{"compound": "Sr4YN3", "space_group": "R-3m", "method": "r²SCAN", "net magnetization [μ_B/atom]": 0.00}
{"compound": "CuB6Se2", "space_group": "Aea2", "method": "r²SCAN", "net magnetization [μ_B/atom]": 0.00}
{"compound": "CsRb2TlRe4Te8Se2", "space_group": "R3", "method": "r2SCAN+rVV10", "net magnetization [μ_B/atom]": 0.00}
{"compound": "Tb3HfS6", "space_group": "Pnnm", "method": "r2SCAN+rVV10", "remark": "4f moments left out", "net magnetization [μ_B/atom]": 0.00}
{"compound": "Cs3AsS3", "space_group": "P213", "method": "r2SCAN+rVV10", "net magnetization [μ_B/atom]": 0.00}
{"compound": "NiPt3O6", "space_group": "Pbam", "method": "r2SCAN+U", "net magnetization [μ_B/atom]": 0.00}
{"compound": "La2AlI3", "space_group": "P-3m1", "method": "GGA-PBEsol", "remark": "the magnetic order is undecided", "net magnetization [μ_B/atom]": 0.17}
{"compound": "HgGa2Si6S2", "space_group": "P-3m1", "method": "r2SCAN+rVV10", "net magnetization [μ_B/atom]": 0.00}
{"compound": "As2S3", "space_group": "P63", "method": "r2SCAN+rVV10", "net magnetization [μ_B/atom]": 0.00}
{"compound": "YAlO3", "space_group": "Pnma", "method": "r²SCAN", "net magnetization [μ_B/atom]": 0.00}
{"compound": "SrThV2O6", "space_group": "P21/m", "method": "r2SCAN+U", "net magnetization [μ_B/atom]": 0.00}
{"compound": "CuNi3O4", "space_group": "Cmmm", "method": "r2SCAN+U", "remark": "the magnetic order is undecided", "net magnetization [μ_B/atom]": 0.00}
{"compound": "Ba2Cd(BO3)2", "space_group": "Ccce", "method": "r2SCAN0", "net magnetization [μ_B/atom]": 0.00}
{"compound": "CsAlSeS", "space_group": "Cc", "method": "r²SCAN", "net magnetization [μ_B/atom]": 0.00}
{"compound": "CuZnAsO4", "space_group": "R3", "method": "r2SCAN+U", "net magnetization [μ_B/atom]": 0.00}
{"compound": "inverse Heusler Fe2CoSi", "space_group": "F-43m", "observed": "saturation moment per atom = 1.3 μB (polycrystal, 1.8 K, SQUID magnetometry)", "method": "r²SCAN", "net magnetization [μ_B/atom]": 1.31}
{"compound": "Hf4Zr6Ir9AuGe2Sb8", "space_group": "Cm", "method": "r2SCAN+rVV10", "net magnetization [μ_B/atom]": 0.00}
{"compound": "BaMn2V2O8", "space_group": "R-3", "method": "r2SCAN+U", "net magnetization [μ_B/atom]": 0.00}
{"compound": "As2SeS2", "space_group": "Pnma", "method": "r2SCAN+rVV10", "net magnetization [μ_B/atom]": 0.00}
{"compound": "NaCaTa2O4F", "space_group": "P-6c2", "method": "r²SCAN", "net magnetization [μ_B/atom]": 0.00}
{"compound": "AgGaTeS", "space_group": "Pna21", "method": "r²SCAN", "net magnetization [μ_B/atom]": 0.00}
{"compound": "Mg4CuAg3Sb4", "space_group": "I-4m2", "method": "r²SCAN", "net magnetization [μ_B/atom]": 0.00}
{"compound": "2H-MoS2", "method": "rev-vdW-DF2", "net magnetization [μ_B/atom]": 0.00}
{"compound": "TiPdPb", "space_group": "P-4", "method": "r²SCAN", "net magnetization [μ_B/atom]": 0.00}